Computed values

We ran DFT-HSE06 on Hf5Se4 in I4/m and found that its calculated band gap is 0.00 eV.
We ran TASK on chalcopyrite AgGaSe₂ (+0.75% shear strain between [110] and [001]) and found that its calculated band gap is 1.50 eV. Experimentally, unstrained AgGaSe2 (chalcopyrite, I-42d) has a band gap of 1.8 eV (298 K).
We ran optPBE-vdW on β-InSe in P6₃/mmc, No. 194 (+2% uniaxial strain along [0001]) and found that its calculated band gap is 0.36 eV. Experimentally, unstrained InSe (P63/mmc) has a band gap of 1.27 eV (300 K, optical absorption).
We ran DD-PBE0 on C₄H₅NO₄Se in P-1, No. 2 (+2.4% uniaxial strain along [010]) and found that its calculated band gap is 5.60 eV.
When Pd₆Se₇Te in Cm, No. 8 is calculated with rev-vdW-DF2, the calculated band gap is 0.00 eV.
When Mo₂Nb₄Ta₃ in P-3m1, No. 164 (at 8 GPa) is calculated with WC+SOC, the calculated band gap is 0.00 eV.
We ran DFT-HSE06 on rh-In₂O₃ (-4.5% uniaxial strain along [1-100]) and found that its calculated band gap is 2.72 eV. Experiment gives unstrained In2O3 (corundum (α), R-3c) an optical gap of 3.7 eV.
When BaCaMn₄Sb₄ in Pm, No. 6 (on the lattice of BaCaMn4Bi4) is calculated with DFT-r2SCAN, the calculated band gap is 0.00 eV.
When InAl5Sb6 in Pm (+0.5% biaxial strain in the (001) plane) is calculated with HSE06@PBE, the calculated band gap is 1.58 eV.
We ran DFT-HSE06 on Al₇AsSb₆ in I-4m2, No. 119 and found that its calculated band gap is 1.56 eV.
We ran DFT-HSE06 on HfO₈TiZr₂ in C222, No. 21 (+3% biaxial strain in the (010) plane) and found that its calculated band gap is 4.20 eV.
We ran rVV10 on C₂₀H₁₄N₂ in P-1, No. 2 (at 3 GPa) and found that its calculated band gap is 1.78 eV.
When Au₄Cu₃Pt in Pmmm, No. 47 is calculated with DFT-HSE06, the calculated band gap is 0.00 eV.
When Sc5PtAu4 in P4/mmm is calculated with AM05, the calculated band gap is 0.00 eV.
We ran SG4 on Cu₂GeHgSe₂Te₂ in P1, No. 1 and found that its calculated band gap is 0.00 eV.
When C₆H₈Cl₂N₂Pd in P2/c, No. 13 (-1% biaxial strain in the (010) plane) is calculated with optB88-vdW, the calculated band gap is 1.18 eV.
We ran PBEsol+DMFT on CrSe₄Te₂W₂ in P3m1, No. 156 (at 2 GPa) and found that its calculated band gap is 0.45 eV.
We ran vdW-DF3-opt1 on alpha-O₂Se (-3.6% uniaxial strain along [100]) and found that its calculated band gap is 3.41 eV.
When CoZn₃ in I4/mmm, No. 139 is calculated with DFT-HSE06, the calculated band gap is 0.00 eV.
We ran r2SCAN+D3(BJ)+SOC on HfZr2SSe5 in P3m1 and found that its calculated band gap is 0.51 eV.
We ran BEEF-vdW on Fe₇Ni₂ in P-3m1, No. 164 (+3.6% biaxial strain in the (0001) plane, other dimensions held) and found that its calculated band gap is 0.00 eV.
When S₇Ta₃TeW in Pm, No. 6 is calculated with DFT-HSE06, the calculated band gap is 0.00 eV.
We ran HSE06+D3 on InS₂Sb₃Te₄ in Pm, No. 6 (+2% biaxial strain in the (001) plane) and found that its calculated band gap is 0.58 eV.
When LaO₂TeY in I4mm, No. 107 (-2.4% biaxial strain in the (001) plane) is calculated with DFT-PBEsol, the calculated band gap is 1.60 eV.
We ran HSE06+D3(BJ) on C₁₁H₇N in P2₁, No. 4 (+2.25% biaxial strain in the (001) plane, other dimensions held) and found that its calculated band gap is 3.45 eV.
When S₂Zr in P6₃mc, No. 186 is calculated with DSH, the calculated band gap is 2.09 eV. As measured, S2Zr (phase not stated) has a band gap of 1.68 eV (single crystal, 298 K, indirect, E perpendicular to c, optical transmission).
We ran LC-ωPBE on Pd₃S₈Ta₂ in P-3m1, No. 164 and found that its calculated band gap is 6.64 eV.
When AuC₂GeHf₄ in P-6m2, No. 187 (+1.5% biaxial strain in the (0001) plane) is calculated with rev-vdW-DF2, the calculated band gap is 0.00 eV.
When CaCo₂Ga₂ in I4/mmm, No. 139 is calculated with DFT-HSE06, the calculated band gap is 0.00 eV.
When Cu₂Fe₂O₅S₂Sr₃ in I4/mmm, No. 139 (+2% biaxial strain in the (001) plane) is calculated with PBEsol+DMFT, the calculated band gap is 1.75 eV.
We ran evGW0@r2SCAN on orthorhombic AgCNS (+2% uniaxial strain along [001]) and found that its calculated band gap is 4.00 eV. In the lab, AgCNS (C2/c) shows a band gap of 3.4 eV (powder, nanostructure, diffuse reflectance).
When graphite (C) in P6₃/mmc, No. 194 (+1.5% shear strain between [11-20] and [0001]) is calculated with vdW-DF3-opt2, the calculated band gap is 0.00 eV. As measured, unstrained C (graphite, P63/mmc) has a band gap of 0.0 eV (0 K).